Calculated properties

* NdScTe2 (R-3m): r2SCAN cell volume per atom 28.7 A^3/atom
* TlGeTaO5 (Pnma): r2SCAN cell volume per atom 14.1 A^3/atom
* PbYBiZrO6 (P2/c): r2SCAN+rVV10 cell volume per atom 15.1 A^3/atom
* SrGaSn (P3m1, No. 156): LDA cell volume per atom 26.8 A^3/atom [measured: SrGaSn (P63/mmc): volume = 27.91 Å³/atom (diffraction)]
* La3Mo2O10 (P1, No. 1): r2SCAN+U cell volume per atom 14.4 A^3/atom
* Ca6HfO8 (Fm-3m, No. 225): r2SCAN cell volume per atom 14.4 A^3/atom
* CuGa2AsS2 (I-4m2): r2SCAN+rVV10 cell volume per atom 19.7 A^3/atom
* Heusler CuAuZn2 (Fm-3m, No. 225): r2SCAN cell volume per atom 14.1 A^3/atom [measured: volume = 14.26 Å³/atom (diffraction)]